Calculated properties

formula, symmetry, system, functional, remark, result, experiment
alpha-LiGaO2, R-3m, -, LDA, -, length of lattice vector a 2.884 Å; c-axis length 14.17 Å, "a = 2.911, c = 14.466 Å (powder)"
RuCoAl4, R-3m, "(11-20) surface, 4.0 Å film", SevenNet-l3i5 (machine-learned potential), -, specific surface energy 1.34 J m-2, -
Bi2Te2S, R-3m, "sheet, 3-layer-thick film", PBE+D3(BJ), -, me* 0.08 m₀, -
In5P2As3, Cm, "neutral arsenic-on-phosphorus antisite (AsP) (site 1 of 2), vs. pure elements, 30 atoms/cell", GGA-PBE, -, defect formation enthalpy ΔHf -0.04 eV, -
PbSnTe2, -, "(110) film, about 10 Å thick ({100} on the underlying cubic axes)", r²SCAN, -, calculated band-gap energy 0.33 eV, -
A-type yttria, P-3m1, "scandium dopant on an yttrium site (ScY), sublattice concentration 1/18", PET-OMAD-S+D3(BJ) (machine-learned potential), -, ΔE_sub 0.39 eV, -
Hf2SSe2Te, P3m1, "iodine dopant on a sulfur site (IS), sublattice concentration 1/4", r²SCAN+D3(BJ), doubtful, DOS near EF (about ±0.4 eV) 0.222 states/eV per atom, -
IrPd2NiGe2, P4/nmm, "(100) surface plane, 3.7 Å slab", GGA-PBE, -, DOS near EF (about ±0.2 eV) 0.717 states/eV per atom, -